According to PBEsol, the cubic AsMn2 (1 1 0) surface [F-43m, No. 216] (5.8 Å thick film) (remark: doubtful) has a density of states within about 0.2 eV of the Fermi energy of 0.740 states/eV per atom, a near-EF spin polarization of 24.33 % and a largest atomic spin magnetic moment of 2.951 μB.
At the N12 level, orthorhombic Cl2H2MnO [Pnma, No. 62] (remark: doubtful: it includes the strain energy of another functional's geometry) shows a formation energy per atom of -0.97 eV/atom. Experimentally, Cl2H2MnO (Pnma) has a formation enthalpy of -786.7 kJ/mol (298 K, tensimetry).